Simulation summary

Compound, Space group, Case, Functional, Remark, Result, experiment
rocksalt PbSe, -, -, GW (G0W0 from LDA), -, calculated electronic band gap 0.52 eV, band gap 0.27 eV (approximate)
CdCl2, R-3m, "(0001) plane strained biaxially by +3%, remaining dimensions unchanged", PBE+D3, doubtful, mh* (harmonic average over directions) 1.633 m₀, -
SrSe, Fm-3m, -, PBE+D3(BJ), -, average high-frequency dielectric constant 5.364; directionally averaged long-wavelength refractive index 2.316; birefringence n∥ − n⊥ relative to the optic axis 0.000, "electronic permittivity 4.24, refractive index 2.22 (at 589 nm)"
CuAu-I-type PtMn, -, -, PBE, -, volume per atom 14.7 Å³/atom, volume 14.66 Å³/atom (diffraction)
orthorhombic PVO4, Cmcm, "(001) biaxial strain, ε = -1.5%", r2SCAN, -, calculated electronic band gap 0.53 eV, -
MnGeO3, R3c, "(0001) biaxial strain, ε = -2.4%", LDA, -, maximum site-projected spin moment 4.665 μB, "unstrained MnGeO3 (orthopyroxene (enstatite type), Pbca): ordered moment 4.27 μB (for Mn, 1.1 K, second Mn sublattice, neutron diffraction)"
MoW, Cmm2, on the lattice of TaW, PBEsol, -, mean nearest-neighbor separation 2.767 Å; mean first-shell distance ⟨R⟩ for the Mo site 2.924 Å, -
ZrTaNbN3, Imm2, +1% uniaxial strain along [100], PET-OMat-S (machine-learned potential), -, volume per atom 11.4 Å³/atom, -
Cd2SnSiN4, Pc, keeping the Zn2SnSiN4 lattice, PBE, -, conduction-band effective mass 0.20 m₀, -
SnPtS4, C2/m, keeping the SnPtSe4 lattice, PBE+D3(BJ), -, calculated electronic band gap 0.60 eV, -
Ge2V2Te5, P-3m1, "P-3m1-type order, 29% pairs of dissimilar atoms", PBEsol, -, total magnetic moment per atom 0.46 μB per atom, -
TiRu2NbO8, Cmmm, -, r2SCAN, -, total magnetic moment per atom 0.25 μB per atom, -
SnSi3Ge4, P-4m2, -1.6% uniaxial strain along [001], PBEsol, doubtful: the gap is so narrow that the bands may be crossed or inverted, calculated smallest valence-to-conduction band gap at the same k-point 0.221 eV, -
HAlO2, Pmmn, -, revPBE, doubtful: it includes the strain energy of another functional's geometry, E_form -2.09 eV per atom, "HAlO2 (boehmite, Cmcm): formation enthalpy -987.4 kJ/mol (298 K)"
MgO, R-3m, "(0001) biaxial strain, ε = +1.5%", rigid-ion Morse (force field), -, volume per atom 9.8 Å³/atom, "unstrained MgO (Fm-3m): volume 9.34 Å³/atom (296 K, diffraction)"
Co3O4, Fd-3m, "(111) biaxial strain, ε = +2.4%", PBEsol, -, total magnetic moment per atom 0.00 μB per atom, -
Ni2SSe, P4mm, -, rev-vdW-DF2, -, bulk modulus B 37 GPa, -
2H-SiC, P63mc, started as wurtzite, SCAN, doubtful: it includes the strain energy of another functional's geometry, energy relative to the R3m phase 2.58 meV atom⁻¹, -
LuAlO3, C2/m, -, PBE, -, E_form -3.22 eV per atom, -
Mg4SiGe, R-3m, "(0001) biaxial strain, ε = +0.8%", PET-MAD-S 1.6 (machine-learned potential), -, volume per atom 21.6 Å³/atom, -
HfZrO4, P21, -, r2SCAN+rVV10, -, calculated smallest valence-to-conduction band gap at the same k-point 4.242 eV, -
NaLiTa2O6, R3, -, SevenNet-l3i5 (machine-learned potential), -, C44 58.15 GPa; Voigt-Reuss-Hill Poisson ratio ν_VRH 0.241; longitudinal wave velocity of the polycrystalline aggregate 5.249 km/s; transverse wave speed cT in a polycrystalline solid 3.067 km/s; elastic-constant Debye temperature TD 446.0 K, -
KAuTe5, Ibam, -, PBE, -, volume per atom 39.8 Å³/atom, -
Pt6GeSi2, P-6, -2% uniaxial strain along [0001], PET-OMat-S (machine-learned potential), -, ΔE vs. the undeformed cell 2.112 meV atom⁻¹; uniaxial normal stress (compression negative) -2.204 GPa, -